Computed values

Na2TeO4 (space group #139) | DFT (r2SCAN) | volume 12.9 Å³ per atom; vs observed: Na2TeO4 (Pbcn): volume = 13.22 Å³/atom (diffraction)
LaTiIr2Ga (space group I-4m2) | MS-PBEl | volume 19.2 Å³ per atom
InGaV2As4 (space group #38) | DFT (PBEsol) | volume 23.7 Å³ per atom
Nb2IrAl3 (space group P63/mmc) | DFT-LDA | volume 15.0 Å³ per atom